[derived from HSE06, and from the study of self-trapping (r2SCAN, with the carrier's self-interaction removed), with any spin-orbit correction] yttrium(III) selenate in Pbcn: computed band gap, with any spin-orbit shift, less the depth of the self-trapped hole's level = 3.57 eV
[r2SCAN+U] Mg24Ni7FeO32 in Pm-3m: net moment = 0.03 μB/atom
[r2SCAN+rVV10] SnZrO₄ in P2/c: shear modulus = 77 GPa, Young's modulus = 202 GPa
[r2SCAN] TcZn₁₆Si₁₅O₄₈ in P1: bulk modulus = 82 GPa
[the study of doping limits (r2SCAN, against HSE06's band edges)] ErBiO3 in R3c: p-type doping limit above the valence-band top = 1.27 eV
[r2SCAN] Ca2NiAl4Sn2 in I4/mmm: bulk modulus = 64 GPa
[r2SCAN] (111̄) La₁₁Y₁₂SbO₄₈ surface in Cm: surface energy = 0.82 J/m2
[HSE06] ZnNi₃ in Pm3̄m: computed band gap = 0.00 eV
[r2SCAN] (110) Sn₄FeMn surface in I422 (remark: on the first side of (110), next to Fe and Mn): energy of NH3's fragments side by side in r2SCAN = -0.15 eV
[r2SCAN+rVV10] La₅GeTe₄ in I4/m: bulk modulus = 60 GPa
[r2SCAN] GaFe₅Ge₂ in I4/mmm: shear modulus = 59 GPa, Young's modulus = 155 GPa
[an estimate of Ce³⁺'s light (r2SCAN+U ΔSCF and a learned potential's force constants, scaled to measurement)] GdNa₃I₃Br₃ in R3: estimated energy of Ce³⁺'s 5d-4f emission = 3.27 eV
[r2SCAN] chromous orthosilicate in Fddd: density = 4.27 g/cm³, energy above competing phases = 113 meV/atom, cohesive energy = 5.63 eV/atom
[r2SCAN] sodium gadolinium tetrafluoride in P1: energy of formation = -3.96 eV/atom; vs experimental value: NaGdF4 (alloy, P-6): formation enthalpy = -2306 kJ/mol (298 K, oxide melt solution calorimetry)
[r2SCAN] Zn3Sn4VP16O48 in P2 (remark: the magnetic order is undecided): net moment = 0.04 μB/atom
[HSE06, as a correction to r2SCAN] SrAs2O6 in P-31m, (10-11) surface (remark: about 0.6 eV less on a face of like energy): electron affinity by HSE06 = 3.09 eV, ionisation energy by HSE06 at the most stable face = 8.81 eV
[r2SCAN] AlInO₃ in R3̄: volume = 10.5 Å³/atom
[r2SCAN] Eu3CdO in Pm-3m, (211) surface: work function = 2.45 eV
[r2SCAN+rVV10] Nb₂TiZnO₈ in C2/c: net moment = 0.00 μB/atom
[r2SCAN] (100) Ga₂Mn₆N surface in P4/mmm: surface energy = 1.30 J/m2
[PBEsol] CrV₇ in I4/mmm: volume = 12.7 Å³/atom
[r2SCAN] Hf₇Ba₂O₁₆ in R3̄: energy of formation = -3.70 eV/atom
[r2SCAN+rVV10] Sc2TiN in Immm: net moment = 0.00 μB/atom
[r2SCAN] Mg2OsCu3 in R-3m, (21-31) surface: work function = 4.03 eV
[HSEsol] K₄CS₄ in P4̄3m, NM calculation: computed band gap = 2.60 eV
[r2SCAN+rVV10] Ga₄Bi₂S₉ in P2₁/m: volume = 21.0 Å³/atom
[HSE06] Ga₄C₃ in R3̄m: energy of formation = 0.49 eV/atom
[HSE06] BeGeN2 in Pna21: volume = 9.1 Å³/atom
[r2SCAN+rVV10] (112̄) SnAg₂Te₃ surface in Cc: surface energy = 0.40 J/m2
[HSE06] Nb₁₅TiBa₂₄O₆₄ in R3m: computed band gap = 0.00 eV
[HSE06] CdBaO₂ in Pnma: complexity factor of the electrons in HSE06 = 1, electron mass in HSE06, in the lightest direction = 0.33 mₑ, electron mass in HSE06, in the heaviest direction = 0.35 mₑ, least vertical distance from the electrons' band to the next, near its edge, in HSE06 = 1.46 eV, assured complexity factor of the electrons in HSE06 = 1, assured density-of-states mass of the electrons in HSE06 = 0.33 mₑ
[r2SCAN] (110) NiGeAs surface in Pmn2₁, NM calculation: work function = 4.80 eV